- Cl3I3Ti2 (No. 38), -0.5% uniaxial strain along [100]: PBE+D3(BJ) (remark: doubtful) density of states within about 0.2 eV of the Fermi level 0.570 states/eV per atom, spin polarisation near the Fermi level 50.12 %
- AlBiO6Sc2 (No. 146), +2% uniaxial strain along [0001], other dimensions held: WC energy relative to the unstrained cell 3.237 meV/atom, uniaxial stress, positive in tension 4.251 GPa
- rhombohedral bismuth triiodide (No. 148): PET-OMat-S+D3(BJ) (machine-learned potential) energy of formation -0.8 eV per atom [experiment: formation enthalpy -150.6 kJ/mol (trigonal, D0_5 type, 298.15 K)]
- ClIn2P (No. 187): rev-vdW-DF2 energy of formation -0.3 eV per atom
- NiAs-type nickel antimonide, -2% uniaxial strain along [0001]: MACE-MPA-0 (machine-learned potential) volume 18 Å³ per atom [experiment: unstrained NiSb (P63/mmc): volume 17.22 Å³/atom (diffraction)]
- AsGaIn2P2 (No. 44): PBEsol bulk modulus 68 GPa
- delafossite PdCoO2 (R-3m): PBE (remark: doubtful) density of states within about 0.2 eV of the Fermi level 0.143 states/eV per atom
- MnS3Sb (No. 148), -2.4% biaxial strain in the (0001) plane, other dimensions held: rVV10 net moment 0.0 μB per atom
- Ta2Nb2C3Si (R3m): MACE-MPA-0 (machine-learned potential) elastic constant C44 78.62 GPa, Poisson's ratio (Hill average) 0.323, longitudinal speed of sound in a polycrystal 6.040 km/s, transverse speed of sound in a polycrystal 3.090 km/s, elastic Debye temperature 441.3 K
- InAs (P63/mmc): BLYP computed band gap 0.0 eV [experiment: InAs (zincblende, F-43m): band gap 0.35 eV (300 K)]
- cubic lanthanum aluminate (No. 221), +1.6% uniaxial strain along [111]: PW91 energy relative to the unstrained cell 3.020 meV/atom, uniaxial stress, positive in tension 5.546 GPa
- CsCu2Hf2N4Rb (No. 121), +1% biaxial strain in the (001) plane: PET-OMAD-S (machine-learned potential) volume 19 Å³ per atom
- pyrite-type CdS2 (No. 205): optB88-vdW volume 22 Å³ per atom
- Br3Cl3CsPtRb (No. 160): LDA volume 28 Å³ per atom
- GeSi9 (No. 119): PBE lattice constant a 3.886 Å, lattice constant c 27.47 Å, density 2.605 g/cm³, mean distance to the nearest neighbour 2.375 Å
- AlAs3Ga3Sb (No. 156): GFN1-xTB (tight binding) bulk modulus 59 GPa